Calculated properties

According to WC, ordered Ba<sub>0.5</sub>Sr<sub>0.5</sub>TeO<sub>3</sub> [Pm] has an E<sub>form</sub> of -1.99 eV per atom.
According to MACE-MPA-0 (machine-learned potential), HfO<sub>6</sub>SnSr<sub>2</sub> [C2/m] has an E<sub>form</sub> of -2.98 eV per atom.
At the WC level, AgInTe<sub>2</sub> [R3m] shows an E<sub>form</sub> of -0.13 eV per atom. Measurements on AgInTe2 (I-42d) find a formation enthalpy of -115 kJ/mol (at 298 K, by electromotive force measurements).
According to DFT-PBE, AlO<sub>6</sub>Sc<sub>3</sub> [R3] has an E<sub>form</sub> of -3.35 eV per atom.